* Sc2LiGa2 (P4/mbm): HSE06 volume 19.3 Å³/atom
* AgZnVO$_4$, slab cut parallel to the (100) plane, thickness ≈ 8 Å, Se substituted for the outermost O: HISS ionization energy 6.40 eV
* (110) Sc$_5$CoGa$_4$ surface (P4/mmm, tetragonal), slab thickness = 9.1 Å: PBEsol density of states within about 0.2 eV of the Fermi level 0.674 states/eV per atom, spin polarisation near the Fermi level -0.82 %, largest spin moment on one atom 0.215 μB
* Ta$_2$RuCoNi$_4$ (Cmmm, orthorhombic): r2SCAN+rVV10 energy of formation -0.29 eV/atom
* Hf5SnSb2 (I4/mcm), (101) surface, 5.0 Å film: PBEsol work function 4.28 eV
* Ca$_5$MgTe$_4$S$_2$ (C2/m, monoclinic): HSE06 hole mass (harmonic mean over directions) 0.366 m_e
* (11$\bar{2}$0) MgLaNi$_2$Ga$_2$ surface (P$\bar{3}$m1, trigonal), slab thickness = 8.4 Å: HSE06 density of states within about 0.2 eV of the Fermi level 0.587 states/eV per atom
* ZrPd$_7$As$_2$ (I4/mmm, tetragonal): PBEsol density of states within about 0.2 eV of the Fermi level 0.439 states/eV per atom, shear modulus (Hill average) 45.78 GPa, Young's modulus (Hill average) 126.1 GPa, elastic constant C11 223.4 GPa, elastic constant C12 134.1 GPa, elastic constant C13 156.0 GPa
* CaCu$_2$O$_4$ (Pmna, orthorhombic), phosphorus incorporated on the oxygen sublattice (PO) (site 1 of 2), substituted fraction x = 1/16: HSE12s calculated widest gap near the Fermi level 2.509 eV, calculated gap between filled and empty levels 2.509 eV, net spin moment of the cell 1 μB, largest spin moment on one atom 0.812 μB
* H-phase Ti$_2$AlN, magnesium incorporated on the aluminum sublattice (MgAl), substituted fraction x = 1/8: r2SCAN density of states within about 0.4 eV of the Fermi level 0.442 states/eV per atom
* LaAg$_2$Sn$_2$ (I4/mmm, tetragonal): PET-OMAD-S (machine-learned potential) volume 23.8 Å³/atom
* MoGeO$_4$ (I4$_1$md, tetragonal), neutral molybdenum vacancy defect (VMo), 24 atoms/cell: HSE12 net spin moment of the cell 2 μB, largest spin moment on one atom 0.625 μB
* (110) TiHg surface (P4/mmm, tetragonal), slab thickness = 12.7 Å: HSE06 work function 3.98 eV
* BaSc2S3 (P-3m1): r2SCAN energy of formation -2.17 eV/atom
* Ba$_2$ZrTiO$_6$ (Fm$\bar{3}$m, cubic), indium incorporated on the titanium sublattice (InTi), substituted fraction x = 1/4: HSE06 (remark: doubtful) calculated widest gap near the Fermi level 3.544 eV, net spin moment of the cell 0.250 μB, largest spin moment on one atom 0.087 μB; vs expt.: undoped Ba2ZrTiO6 (alloy, Pm-3m): band gap = 3.3 eV (diffuse reflectance)
* zinc selenite (ZnSeO$_3$) (Pnma, orthorhombic), bismuth incorporated on the zinc sublattice (BiZn), substituted fraction x = 1/8: r2SCAN net spin moment of the cell 1 μB, largest spin moment on one atom 0.183 μB